Relaxed structures from a DFT study of interstitial Au in HfZrO4 (Cmmm)

They can include metastable forms and reference structures, such as a clean host or a free molecule. Learned potentials proposed many of the starting structures, and made any amorphous part.

A periodic cell (AuHf24O96Zr24, charge -4, atomic moments summing to 0.7 μB), relaxed in r2SCAN with forces of up to 0.10 eV/Å left:
145
Lattice="-13.71 0 0 -6.855 -6.8707 9.7154 -6.855 6.8707 9.7154" pbc="T T T"
O -2.085 0.012 0.045
Hf -0.017 0.007 0.022
Zr -3.516 0.037 1.637
Zr -10.315 0.075 1.63
O -15.822 0.012 3.235
O -11.666 0.008 3.249
Hf -6.995 -0.36 3.273
O -4.822 -0.068 3.258
Hf -13.752 -0.006 3.273
O -8.998 0.109 3.251
O -6.896 1.24 4.812
O -3.442 2.114 4.834
Zr -13.662 -3.409 4.871
O -17.072 -2.1 4.887
O -10.279 -2.056 4.922
O -13.722 -1.292 4.91
Zr -3.474 0.01 4.856
Zr -10.348 0.062 4.887
O -13.721 1.34 4.867
O -10.313 2.146 4.857
Zr -6.857 3.339 4.862
O -6.737 -1.375 5.044
O -8.943 0.024 6.434
Hf -17.18 -3.458 6.458
Hf -10.277 -3.462 6.479
O -8.231 -3.519 6.471
O -5.507 -3.5 6.461
O -15.055 -3.434 6.471
O -12.367 -3.394 6.516
O -15.808 0.042 6.469
Hf -6.858 0.021 6.472
O -11.648 0.057 6.505
O -4.786 0.06 6.473
Hf -17.13 3.391 6.485
O -15.048 3.407 6.488
O -12.373 3.423 6.492
Hf -10.299 3.434 6.498
O -8.213 3.397 6.477
O -5.506 3.355 6.493
Hf -13.736 0.038 6.558
Zr -6.851 -3.444 7.999
O -6.86 -5.564 8.122
O -13.704 -5.504 8.058
O -17.123 -4.768 8.101
O -10.284 -4.754 8.113
Zr -13.747 -3.364 8.097
O -17.2 -2.139 8.06
O -10.212 -2.127 8.082
O -13.747 -1.301 8.115
O -6.908 -1.325 8.116
Zr -17.168 -0.009 8.114
Zr -10.207 -0.019 8.122
O -6.888 1.328 8.143
O -17.102 2.112 8.137
O -10.244 2.113 8.121
Zr -6.88 3.434 8.113
Zr -13.715 3.47 8.136
O -17.144 4.764 8.064
O -10.23 4.771 8.105
O -6.868 5.535 8.139
O -13.692 5.583 8.1
O -13.748 1.347 8.177
O -11.642 -0.22 9.523
O -15.812 -0.216 9.584
O -18.495 -6.842 9.716
O -15.788 -6.845 9.746
Hf -13.7 -6.763 9.708
O -11.606 -6.773 9.678
O -15.076 -3.471 9.729
O -12.377 -3.479 9.717
O -19.232 -3.448 9.7
Hf -17.159 -3.423 9.7
Hf -10.284 -3.398 9.724
O -8.21 -3.45 9.719
O -18.522 -0.013 9.708
Hf -6.915 -0.005 9.734
O -12.286 3.413 9.657
Hf -10.217 3.447 9.726
O -19.205 3.509 9.662
Hf -17.112 3.48 9.716
O -15.04 3.544 9.706
O -8.991 0.042 9.786
O -8.148 3.448 9.761
Hf -13.738 0.057 9.861
O -13.477 5.598 11.166
O -17.183 -4.716 11.349
Zr -20.571 -3.435 11.303
O -17.165 -2.119 11.312
O -10.331 -2.085 11.326
O -13.708 -1.415 11.336
O -20.581 -1.326 11.344
Zr -17.099 -0.014 11.308
Zr -10.637 0.1 11.331
O -20.534 1.343 11.345
O -17.392 2.192 11.285
O -17.157 4.831 11.301
O -10.254 4.792 11.32
O -13.75 -5.597 11.396
O -20.57 -5.543 11.363
O -10.288 -4.729 11.36
Zr -13.718 -3.516 11.352
O -12.632 1.022 11.371
O -10.189 2.15 11.352
Zr -20.407 3.445 11.364
Zr -13.545 3.545 11.367
O -20.547 5.56 11.356
Au -15.191 1.699 12.104
O -21.918 -3.425 12.949
O -22.67 0.032 12.915
Hf -20.606 0.012 12.945
O -18.506 -0.01 12.946
O -21.826 3.48 12.948
O -14.909 4.52 12.9
O -19.232 -3.421 12.954
O -15.077 -3.448 12.976
O -12.367 -3.448 12.974
Hf -10.287 -3.359 12.955
Hf -17.146 -3.349 12.973
Hf -13.614 -0.107 12.998
O -19.144 3.539 13.009
Hf -10.202 3.481 12.956
Hf -16.96 3.63 12.977
O -12.234 3.569 12.983
O -15.807 -0.406 13.149
O -11.567 -0.318 13.157
Zr -13.829 3.331 14.391
O -23.954 2.104 14.538
Zr -20.565 -3.43 14.579
O -23.892 -2.143 14.636
O -17.247 -2.124 14.641
O -20.588 -1.312 14.579
Zr -23.872 -0.009 14.588
Zr -17.176 0.03 14.551
O -13.542 1.236 14.648
O -20.552 1.338 14.571
O -17.215 2.149 14.576
O -13.682 -1.421 14.667
O -22.603 0.005 16.249
Hf -20.529 0.015 16.207
O -18.472 -0.01 16.241
O -15.773 0.036 16.188
Hf -13.676 -0.039 16.199
O -11.581 -0.023 16.22
Zr -23.99 -0.006 17.821
Zr -17.077 0.019 17.811

A periodic cell (AuHf24O96Zr24, charge -4, atomic moments summing to 0.8 μB), relaxed in r2SCAN with forces of up to 0.11 eV/Å left:
145
Lattice="-13.71 0 0 -6.855 -6.8707 9.7154 -6.855 6.8707 9.7154" pbc="T T T"
Zr -10.337 0.031 1.617
Zr -3.407 0.023 1.642
O -8.909 0.246 3.035
O -4.741 0.328 3.071
O -15.699 0.032 3.195
Hf -13.585 0.011 3.248
O -11.537 -0.009 3.29
Hf -6.816 -0.012 3.302
O -7.898 -1.083 4.846
Zr -14.126 -3.345 4.861
O -16.093 -2.355 4.87
O -10.357 -2.137 4.859
Au -5.14 -1.717 4.859
O -13.634 -1.299 4.858
Zr -9.866 -0.091 4.855
Zr -16.951 0.076 4.857
O -13.688 1.342 4.857
O -6.87 1.386 4.862
O -17.099 2.148 4.856
O -10.204 2.087 4.859
Hf -17.175 -3.424 6.415
O -12.454 -3.427 6.427
O -11.538 -0.007 6.426
Hf -6.817 -0.023 6.407
O -8.292 -3.469 6.521
Hf -10.406 -3.447 6.468
O -15.697 0.039 6.523
Hf -13.586 0.011 6.469
Hf -17.141 3.431 6.496
O -15.048 3.444 6.478
O -12.357 3.426 6.462
Hf -10.283 3.384 6.479
O -8.205 3.447 6.483
O -5.502 3.449 6.476
O -5.541 -3.764 6.645
O -4.735 0.313 6.639
O -15.082 -3.682 6.682
O -8.906 0.228 6.679
O -17.161 -2.097 8.04
O -6.83 -1.34 8.045
O -6.935 -5.594 8.136
O -17.15 -4.762 8.132
O -10.348 -4.754 8.108
Zr -13.654 -3.466 8.1
Zr -6.875 -3.459 8.074
O -10.316 -2.103 8.072
O -13.675 -1.332 8.071
Zr -17.113 0.023 8.073
Zr -10.338 0.026 8.094
O -13.643 1.318 8.11
O -6.837 1.325 8.127
O -10.346 2.143 8.149
O -17.062 2.158 8.136
Zr -13.693 3.44 8.107
Zr -6.869 3.394 8.101
O -17.145 4.774 8.085
O -10.287 4.761 8.078
O -13.705 5.543 8.074
O -6.848 5.53 8.087
O -13.642 -5.581 8.15
O -19.225 -3.388 9.718
Hf -17.143 -3.398 9.679
O -15.061 -3.401 9.722
Hf -10.27 -3.398 9.718
O -18.475 -0.045 9.718
Hf -13.719 -0.041 9.718
O -8.93 -0.03 9.722
Hf -6.846 -0.037 9.673
O -19.205 3.444 9.676
O -15.066 3.449 9.678
Hf -17.127 3.476 9.714
O -12.372 3.479 9.714
O -8.207 3.465 9.71
O -15.786 6.835 9.71
O -11.621 6.822 9.714
Hf -6.866 6.832 9.714
O -12.346 -3.426 9.756
O -8.21 -3.422 9.754
O -15.78 -0.014 9.754
O -11.642 -0.009 9.756
Hf -10.29 3.472 9.759
Hf -13.704 6.832 9.753
O -20.499 -5.553 11.325
O -13.697 -5.545 11.3
O -17.206 -4.726 11.282
O -10.202 -4.712 11.296
Zr -13.723 -3.474 11.333
Zr -20.547 -3.43 11.322
O -10.289 -2.095 11.345
O -13.701 -1.339 11.347
Zr -17.154 -0.005 11.325
Zr -10.268 0.041 11.332
O -20.501 1.292 11.283
O -13.784 1.277 11.297
O -17.205 2.117 11.322
O -10.301 2.11 11.306
Zr -20.508 3.408 11.339
O -17.142 -2.108 11.358
O -20.56 -1.326 11.354
Zr -13.734 3.413 11.36
O -17.171 4.767 11.362
O -10.306 4.775 11.387
O -20.53 5.538 11.36
O -13.685 5.532 11.393
O -12.402 3.124 12.794
O -21.941 3.207 12.752
Hf -10.284 -3.437 12.934
O -22.642 -0.013 12.948
Hf -13.706 0.004 12.937
O -15.149 3.395 12.909
Hf -17.138 -3.484 12.957
O -21.901 -3.424 12.953
O -19.213 -3.444 12.97
O -15.059 -3.424 12.951
O -12.357 -3.422 12.957
Hf -20.564 0.05 12.953
O -18.49 0.008 12.97
O -15.799 -0.009 12.954
O -11.635 -0.015 12.957
O -19.308 3.441 13.007
Hf -17.26 3.424 12.963
Hf -10.32 3.458 13.026
Zr -20.577 -3.411 14.574
Zr -13.71 -3.417 14.577
O -23.979 -2.119 14.574
O -17.148 -2.137 14.571
O -20.555 -1.299 14.576
O -13.723 -1.317 14.574
Zr -17.125 -0.024 14.574
Zr -10.281 -0.019 14.571
O -20.643 1.347 14.572
O -13.748 1.287 14.575
O -23.977 2.049 14.57
O -17.16 2.093 14.575
Zr -13.893 3.361 14.575
O -22.643 -0.012 16.197
Hf -20.564 0.048 16.19
O -18.489 0.009 16.177
O -15.801 -0.012 16.194
Hf -13.708 0.002 16.213
O -11.635 -0.014 16.19
Zr -23.979 0.038 17.815
Zr -17.155 -0.007 17.825
O -25.355 -0.01 19.392
O -15.781 -0.014 19.393

A periodic cell (AuHf24O96Zr24, charge -4, atomic moments summing to 0.7 μB), relaxed in r2SCAN:
145
Lattice="-13.71 0 0 -6.855 -6.8707 9.7154 -6.855 6.8707 9.7154" pbc="T T T"
Zr -10.274 -0.057 1.607
Zr -3.471 0.018 1.623
O -8.957 -0.055 3.208
Hf -6.866 -0.058 3.239
O -15.79 0.029 3.213
Hf -13.728 0.029 3.232
O -11.648 0.002 3.19
O -4.768 0.035 3.256
O -10.347 -2.153 4.793
O -17.063 -2.103 4.814
O -6.839 -1.397 4.807
O -13.647 -1.321 4.845
Zr -10.361 -0.03 4.846
O -6.977 1.257 4.76
Zr -17.1 0.03 4.882
O -13.675 1.333 4.881
O -10.316 2.089 4.895
O -17.149 2.167 4.898
Zr -6.77 3.343 5.021
O -8.938 -0.241 6.287
O -15.09 3.674 6.285
O -4.718 -0.281 6.371
O -15.712 -0.02 6.444
Hf -6.883 -0.019 6.447
O -5.66 4.441 6.441
O -8.188 -3.452 6.471
O -15.029 -3.427 6.481
O -12.344 -3.427 6.499
Hf -10.265 -3.381 6.468
O -5.473 -3.44 6.472
Hf -17.114 -3.335 6.482
Hf -13.595 -0.02 6.485
O -11.549 -0.007 6.527
O -12.452 3.433 6.533
Hf -10.382 3.466 6.489
O -8.304 3.531 6.455
Hf -17.176 3.627 6.466
Au -18.92 1.771 7.491
O -13.686 -5.576 8.075
O -6.813 -5.591 8.05
O -17.084 -4.711 8.091
O -10.264 -4.739 8.08
Zr -13.701 -3.467 8.127
Zr -6.824 -3.503 8.082
O -17.041 -2.088 8.123
O -10.199 -2.087 8.097
O -6.82 -1.382 8.084
O -13.681 -1.348 8.098
Zr -16.95 0.064 8.14
Zr -9.866 0.092 8.115
O -7.813 1.059 8.123
O -13.666 1.293 8.091
O -10.329 2.127 8.087
O -16.209 2.329 8.078
Zr -14.127 3.328 8.098
Zr -6.975 3.496 8.101
O -17.118 4.825 8.132
O -10.301 4.775 8.116
O -13.775 5.509 8.089
O -7.042 5.573 8.241
Hf -20.491 0.018 9.627
Hf -17.22 3.361 9.635
O -12.451 3.4 9.646
O -18.475 -6.85 9.688
O -15.769 -6.851 9.722
Hf -20.556 -6.786 9.717
O -19.186 -3.453 9.71
O -15.023 -3.458 9.746
O -12.34 -3.45 9.716
O -8.178 -3.462 9.715
Hf -17.107 -3.411 9.735
Hf -10.269 -3.397 9.7
Hf -13.578 -0.033 9.713
O -11.522 0.021 9.65
Hf -10.387 3.436 9.705
Hf -13.682 6.829 9.694
O -8.942 -6.791 9.757
O -18.405 -0.259 9.8
O -15.7 0.006 9.777
O -8.291 3.41 9.776
O -19.268 3.681 9.819
O -8.887 -0.232 9.922
O -15.105 3.591 9.906
O -13.681 -5.575 11.311
O -17.124 -4.784 11.324
O -10.282 -4.75 11.322
Zr -20.543 -3.382 11.336
O -20.512 -1.304 11.34
O -13.624 -1.343 11.328
Zr -17.128 -0.043 11.339
Zr -10.327 -0.017 11.332
O -20.498 1.347 11.264
O -13.641 1.312 11.291
O -17.2 2.076 11.271
O -10.321 2.113 11.328
Zr -13.65 3.426 11.316
Zr -20.597 3.483 11.316
O -17.155 4.723 11.326
O -10.341 4.767 11.334
O -13.636 5.531 11.314
O -20.548 -5.507 11.36
Zr -13.685 -3.469 11.42
O -17.043 -2.155 11.388
O -10.337 -2.129 11.36
O -20.618 5.597 11.361
O -21.891 -3.433 12.939
O -19.182 -3.443 12.921
O -22.611 0.062 12.94
Hf -20.528 0.052 12.903
Hf -17.134 3.386 12.905
Hf -17.073 -3.496 12.967
O -15.031 -3.505 12.985
O -12.34 -3.496 13.005
Hf -10.263 -3.449 12.956
O -18.453 0.031 12.969
Hf -13.705 0.029 12.959
O -11.612 0.02 13
O -15.774 0.065 12.955
O -21.911 3.432 12.986
O -19.221 3.392 12.951
O -15.052 3.351 12.954
O -12.341 3.401 12.986
Hf -10.266 3.434 12.953
O -13.871 -1.367 14.386
O -10.275 -2.049 14.496
O -20.484 -1.292 14.507
Zr -20.484 -3.41 14.568
O -17.201 -2.124 14.551
Zr -17.078 0 14.583
Zr -23.93 0.063 14.557
O -13.652 1.242 14.626
O -20.543 1.325 14.591
O -17.124 2.102 14.595
O -23.957 2.151 14.592
Zr -20.531 3.424 14.578
Zr -13.704 3.352 14.576
Hf -13.565 -0.366 16.148
Hf -20.515 -0.066 16.182
O -15.731 -0.071 16.182
O -22.604 -0.002 16.184
O -18.441 -0.01 16.209
O -11.563 0.083 16.192
Zr -17.036 0.022 17.802
Zr -23.946 0.071 17.813
O -18.466 -0.003 19.392

A periodic cell (AuHf12O48Zr12, charge +5), relaxed in HSE06:
73
Lattice="6.855 -6.8707 0 -6.855 -6.8707 0 0 0 -9.7154" pbc="T T T"
Hf -6.777 -6.904 -9.663
O -2.113 -6.795 -9.699
Hf -0.13 -6.678 -9.655
Hf -3.29 -3.604 -9.655
O -1.307 -3.486 -9.698
Hf 3.358 -3.378 -9.662
O -1.383 -10.307 -9.602
O 4.819 -6.847 -9.599
O 3.413 -9.021 -8.15
O 0.023 -8.132 -8.151
O 0.108 -12.323 -8.148
Zr 0.005 -10.211 -8.058
Zr -3.443 -6.928 -8.061
Zr 3.43 -6.943 -8.058
O 0.069 -5.487 -8.069
O -3.49 -4.794 -8.07
O 3.33 -4.828 -8.147
Zr 0.023 -3.353 -8.061
O -3.426 -9.009 -8.046
O 0.004 -1.271 -8.046
Hf 0.028 -13.602 -6.479
O -1.297 -10.296 -6.479
Hf 3.428 -10.29 -6.478
O 1.332 -10.211 -6.479
O -4.766 -6.866 -6.479
O -2.085 -6.871 -6.479
Hf 0.006 -6.862 -6.479
O 2.102 -6.942 -6.479
O 4.731 -6.856 -6.478
Hf 3.406 -3.549 -6.478
O -1.336 -3.41 -6.479
O 1.346 -3.415 -6.479
Zr 0.005 -10.209 -4.9
O -3.424 -9.01 -4.911
Zr -3.443 -6.928 -4.897
Zr 3.428 -6.941 -4.899
O 0.07 -5.487 -4.888
O -3.488 -4.794 -4.888
Zr 0.023 -3.353 -4.897
O 0.007 -1.272 -4.912
O 0.105 -12.323 -4.81
O 3.412 -9.02 -4.807
O 0.023 -8.131 -4.807
O 3.327 -4.828 -4.81
O -1.383 -10.306 -3.356
O 4.818 -6.846 -3.358
Hf -6.778 -6.904 -3.296
O -2.112 -6.795 -3.259
Hf -0.129 -6.678 -3.303
Hf -3.289 -3.603 -3.303
O -1.307 -3.486 -3.259
Hf 3.358 -3.378 -3.294
O -4.742 -6.911 -3.228
O 1.322 -3.369 -3.228
O 1.346 -10.04 -2.95
O 2.09 -7.112 -2.948
O -0.174 -12.454 -1.621
Zr -0.455 -10.502 -1.622
O -3.346 -8.98 -1.621
O 3.636 -8.962 -1.621
Au 1.718 -8.574 -1.621
O -0.2 -8.189 -1.621
Zr -3.443 -6.904 -1.621
Zr 3.895 -6.649 -1.621
O 0.023 -5.5 -1.621
O -3.443 -4.781 -1.621
O 3.599 -4.699 -1.621
Zr 0.024 -3.377 -1.621
O -0.074 -1.302 -1.621
O 1.347 -10.04 -0.295
O 2.091 -7.111 -0.292
O -4.742 -6.911 -0.014
O 1.322 -3.369 -0.013

A periodic cell (AuHf12O48Zr12, charge +4, net moment 1 μB), relaxed in HSE06 with forces of up to 0.14 eV/Å left:
73
Lattice="6.855 -6.8707 0 -6.855 -6.8707 0 0 0 -9.7154" pbc="T T T"
Hf -3.484 -10.231 -9.671
Hf -6.775 -6.902 -9.669
O -2.098 -6.8 -9.694
Hf -0.102 -6.703 -9.664
Hf -3.327 -3.58 -9.655
O -1.31 -3.472 -9.695
O -1.378 -10.286 -9.6
O 4.822 -6.84 -9.634
O 3.412 -9 -8.15
O 0.046 -8.144 -8.153
O 0.085 -12.349 -8.127
Zr 0.052 -10.237 -8.075
O -3.425 -8.982 -8.056
Zr -3.44 -6.9 -8.064
Zr 3.449 -6.914 -8.076
O 0.065 -5.498 -8.074
O -3.442 -4.774 -8.054
O 3.355 -4.802 -8.146
Zr 0.025 -3.368 -8.066
O 0.027 -1.283 -8.056
Hf 0.025 -13.623 -6.474
O -1.285 -10.287 -6.461
Hf 3.442 -10.255 -6.472
O 1.348 -10.224 -6.465
O -2.071 -6.874 -6.483
Hf 0.02 -6.88 -6.486
O 2.114 -6.911 -6.493
O -4.753 -6.848 -6.474
O 4.748 -6.848 -6.497
Hf 3.438 -3.513 -6.483
O -1.322 -3.391 -6.475
O 1.361 -3.417 -6.484
Zr 0.013 -10.221 -4.881
O -3.419 -8.982 -4.902
Zr -3.418 -6.897 -4.891
Zr 3.41 -6.898 -4.883
O 0.049 -5.49 -4.903
O -3.457 -4.767 -4.884
Zr 0.047 -3.365 -4.894
O 0.033 -1.282 -4.902
O 0.108 -12.334 -4.812
O 3.416 -8.992 -4.805
O 0.051 -8.135 -4.808
O 3.378 -4.786 -4.83
O 4.84 -6.85 -3.357
O -1.36 -10.295 -3.324
Hf -3.473 -10.233 -3.288
Hf -6.764 -6.905 -3.287
O -2.082 -6.793 -3.263
Hf -0.065 -6.684 -3.302
Hf -3.29 -3.561 -3.294
O -1.294 -3.464 -3.264
O -4.723 -6.881 -3.23
O 1.339 -3.394 -3.225
O 2.143 -6.882 -3.095
O 1.362 -10.066 -2.952
Zr 3.852 -6.637 -1.652
O -0.166 -12.461 -1.626
Zr -0.39 -10.499 -1.59
O -3.365 -8.955 -1.622
O 3.649 -8.948 -1.621
Au 1.731 -8.568 -1.621
O -0.187 -8.188 -1.621
Zr -3.409 -6.88 -1.627
O 0.016 -5.499 -1.616
O -3.408 -4.766 -1.626
O 3.63 -4.675 -1.616
Zr 0.016 -3.385 -1.615
O -0.028 -1.31 -1.62
O 2.1 -7.07 -0.29
O 1.32 -10.254 -0.147
O -4.732 -6.871 -0.017
O 1.33 -3.384 -0.012

A periodic cell (AuHf12O48Zr12, charge +3), relaxed in HSE06 with forces of up to 0.13 eV/Å left:
73
Lattice="6.855 -6.8707 0 -6.855 -6.8707 0 0 0 -9.7154" pbc="T T T"
Hf -3.482 -10.217 -9.68
Hf -6.792 -6.899 -9.667
O -2.104 -6.811 -9.693
O 4.804 -6.837 -9.675
Hf -0.103 -6.732 -9.67
Hf -3.398 -3.583 -9.652
O -1.331 -3.475 -9.695
O -1.377 -10.267 -9.595
O 3.386 -8.991 -8.154
O 0.054 -8.165 -8.156
O 0.017 -12.394 -8.089
Zr 0.083 -10.28 -8.079
O -3.43 -8.961 -8.072
Zr -3.455 -6.88 -8.066
Zr 3.468 -6.896 -8.091
O 0.05 -5.515 -8.078
O 3.368 -4.783 -8.148
Zr 0.003 -3.389 -8.075
O 0.033 -1.304 -8.069
O -3.402 -4.768 -8.032
Hf 0.013 -13.658 -6.465
Hf 3.444 -10.229 -6.463
O -2.071 -6.889 -6.487
Hf 0.019 -6.906 -6.495
O 2.109 -6.888 -6.515
O 4.754 -6.862 -6.523
O -4.752 -6.842 -6.467
Hf 3.451 -3.478 -6.493
O -1.322 -3.376 -6.469
O 1.361 -3.422 -6.491
O -1.29 -10.274 -6.434
O 1.354 -10.246 -6.443
Zr -0.003 -10.24 -4.865
O -3.426 -8.961 -4.889
Zr -3.396 -6.875 -4.881
Zr 3.38 -6.855 -4.882
O 0.009 -5.497 -4.925
O -3.444 -4.749 -4.88
O 3.445 -4.742 -4.869
Zr 0.063 -3.384 -4.892
O 0.038 -1.304 -4.886
O 0.094 -12.353 -4.811
O 3.408 -8.97 -4.8
O 0.078 -8.143 -4.803
O 4.839 -6.867 -3.361
O -1.342 -10.297 -3.285
Hf -3.457 -10.235 -3.291
Hf -6.767 -6.917 -3.277
O -2.062 -6.789 -3.263
Hf 0.004 -6.682 -3.305
Hf -3.29 -3.533 -3.287
O -1.289 -3.454 -3.265
O -4.72 -6.862 -3.233
O 2.175 -6.65 -3.227
O 1.347 -3.424 -3.224
O 1.377 -10.081 -2.939
Zr 3.784 -6.626 -1.698
O -0.166 -12.475 -1.635
O -3.394 -8.942 -1.629
O 3.649 -8.948 -1.615
Au 1.73 -8.569 -1.621
O -0.188 -8.189 -1.628
Zr -3.394 -6.869 -1.637
O 0.005 -5.505 -1.609
O -3.397 -4.761 -1.633
O 3.643 -4.657 -1.606
Zr -0.001 -3.396 -1.605
O 0 -1.322 -1.613
Zr -0.33 -10.509 -1.544
O 2.083 -7.056 -0.303
O 1.29 -10.483 -0.014
O -4.74 -6.843 -0.018
O 1.327 -3.404 -0.009

A periodic cell (AuHf12O48Zr12, charge +2, net moment 1 μB), relaxed in HSE06:
73
Lattice="6.855 -6.8707 0 -6.855 -6.8707 0 0 0 -9.7154" pbc="T T T"
Hf -3.47 -10.222 -9.682
Hf -6.786 -6.903 -9.675
O -2.089 -6.794 -9.687
O 4.817 -6.831 -9.663
Hf -0.047 -6.743 -9.672
Hf -3.389 -3.54 -9.669
O -1.319 -3.479 -9.688
O -1.365 -10.292 -9.633
O 3.395 -8.968 -8.154
O 0.056 -8.176 -8.153
O 0.029 -12.403 -8.092
Zr 0.058 -10.293 -8.087
O -3.428 -8.945 -8.082
Zr -3.437 -6.858 -8.072
Zr 3.428 -6.857 -8.102
O 0.022 -5.523 -8.059
O 3.402 -4.748 -8.117
Zr 0.023 -3.407 -8.076
O 0.035 -1.318 -8.081
O -3.4 -4.748 -8.044
Hf -0.003 -13.69 -6.473
Hf -3.389 -10.316 -6.484
O -1.295 -10.279 -6.46
O 1.358 -10.256 -6.464
Hf 3.449 -10.215 -6.474
O -2.074 -6.893 -6.482
Hf 0.014 -6.92 -6.484
O 2.104 -6.879 -6.494
O 4.758 -6.856 -6.497
O -4.754 -6.841 -6.474
O -1.319 -3.371 -6.476
O 1.362 -3.424 -6.483
Zr 0.035 -10.278 -4.856
O -3.428 -8.946 -4.877
Zr -3.415 -6.857 -4.882
Zr 3.404 -6.842 -4.871
O 0.007 -5.517 -4.914
O -3.415 -4.741 -4.898
O 3.433 -4.732 -4.865
Zr 0.045 -3.407 -4.885
O 0.035 -1.32 -4.875
O 0.061 -12.388 -4.841
O 3.406 -8.959 -4.805
O 0.067 -8.167 -4.804
O -1.355 -10.304 -3.295
Hf -3.461 -10.233 -3.282
Hf -6.778 -6.914 -3.276
O -2.073 -6.786 -3.27
O 4.828 -6.843 -3.324
Hf -0.004 -6.725 -3.289
Hf -3.346 -3.521 -3.285
O -1.304 -3.47 -3.27
O -4.725 -6.847 -3.227
O 2.157 -6.678 -3.215
O 1.339 -3.423 -3.224
O 1.332 -10.315 -3.126
O -0.144 -12.477 -1.627
Zr -0.28 -10.496 -1.593
O -3.399 -8.936 -1.625
O 3.7 -8.95 -1.617
Au 1.731 -8.568 -1.621
O -0.238 -8.186 -1.625
Zr -3.372 -6.859 -1.628
Zr 3.741 -6.639 -1.649
O 0.003 -5.51 -1.616
O -3.395 -4.754 -1.626
O 3.608 -4.658 -1.615
Zr -0.021 -3.405 -1.614
O 0.006 -1.329 -1.617
O 2.13 -6.82 -0.116
O 1.306 -10.457 -0.027
O -4.731 -6.842 -0.018
O 1.332 -3.418 -0.015

A periodic cell (AuHf12O48Zr12, charge +1), relaxed in HSE06 with forces of up to 0.17 eV/Å left:
73
Lattice="6.855 -6.8707 0 -6.855 -6.8707 0 0 0 -9.7154" pbc="T T T"
O 1.302 -10.53 -9.702
O -1.363 -10.306 -9.67
Hf -3.472 -10.234 -9.682
Hf -6.799 -6.923 -9.682
O 4.801 -6.856 -9.672
O -2.083 -6.804 -9.688
Hf 0.005 -6.768 -9.677
O 2.137 -6.626 -9.706
Hf -3.424 -3.512 -9.677
O -1.337 -3.464 -9.693
O 3.365 -8.952 -8.155
O 0.069 -8.2 -8.155
O -0.011 -12.437 -8.084
Zr 0.025 -10.329 -8.092
O -3.439 -8.934 -8.096
Zr -3.424 -6.841 -8.081
Zr 3.411 -6.826 -8.097
O 3.446 -4.716 -8.083
Zr 0.005 -3.44 -8.08
O 0.026 -1.348 -8.095
O -0.028 -5.544 -8.048
O -3.392 -4.736 -8.049
Hf -3.401 -10.282 -6.478
O -1.317 -10.275 -6.474
O 1.343 -10.285 -6.473
Hf 3.433 -10.205 -6.479
O -2.082 -6.923 -6.478
Hf 0.003 -6.946 -6.48
O 2.094 -6.867 -6.475
O 4.753 -6.882 -6.475
Hf 6.836 -6.87 -6.478
O -4.764 -6.845 -6.482
O -1.336 -3.356 -6.478
O 1.345 -3.434 -6.481
O -0.011 -12.435 -4.875
Zr 0.023 -10.324 -4.85
O -3.439 -8.938 -4.854
Zr -3.436 -6.85 -4.88
Zr 3.414 -6.829 -4.852
O -0.026 -5.535 -4.924
O -3.39 -4.744 -4.925
O 3.449 -4.719 -4.874
Zr 0.015 -3.43 -4.879
O 0.026 -1.343 -4.855
O 3.369 -8.959 -4.795
O 0.065 -8.193 -4.795
O 1.311 -10.558 -3.251
O -1.359 -10.311 -3.274
Hf -3.467 -10.245 -3.27
Hf -6.802 -6.907 -3.271
O -2.091 -6.783 -3.273
O 4.8 -6.846 -3.276
Hf -0.015 -6.74 -3.289
Hf -3.41 -3.54 -3.286
O -1.329 -3.486 -3.268
O -4.74 -6.835 -3.228
O 2.133 -6.605 -3.248
O 1.324 -3.444 -3.23
Au 1.684 -8.564 -1.7
O -0.14 -12.492 -1.613
Zr -0.213 -10.511 -1.607
O 3.655 -8.955 -1.636
O -3.425 -8.937 -1.622
O -0.278 -8.185 -1.632
Zr -3.365 -6.861 -1.618
Zr 3.653 -6.648 -1.613
O -0.008 -5.523 -1.616
O -3.403 -4.758 -1.614
O 3.573 -4.663 -1.614
Zr -0.047 -3.42 -1.62
O 0.013 -1.345 -1.623
O -4.738 -6.841 -0.012
O 1.32 -3.441 -0.01
